Simulation summary

Al2B4AsP5 (space group Cm) / AFQMC / cohesive energy 4.609 eV/atom
ScCu2AlO4 (space group P-3m1) / r2SCAN+D3(BJ)-ATM / formation energy -2.4 eV/atom
Ca2CO4 (space group Pnma), on the lattice of Ca2SiO4 / GW (G0W0@r2SCAN) / computed energy gap 5.5 eV
rhombohedral Ba3Lu4O9 (space group R32, #155), +2% (0001) biaxial strain / HSE06 / computed energy gap 4.5 eV; vs measured: unstrained Ba3Lu4O9 (R3): band gap 5.64 eV (powder, diffuse reflectance)
KO2Cl (space group Cmcm) / r2SCAN / average ε∞ 2.496 / mean long-wavelength refractive index 1.580
Ru2NiAl3 (space group P-3m1), +3% biaxial strain in the (0001) plane / r2SCAN / lowest optical-branch frequency at the BZ center (negative for an imaginary mode) 173.4 cm⁻¹
monoclinic BaMgSn2Te4 (space group P2/m, #10) / r2SCAN / computed direct gap Eg,dir 0.325 eV
Li2MgZnN2 (space group R3m) / PBEsol / static dielectric constant κ 13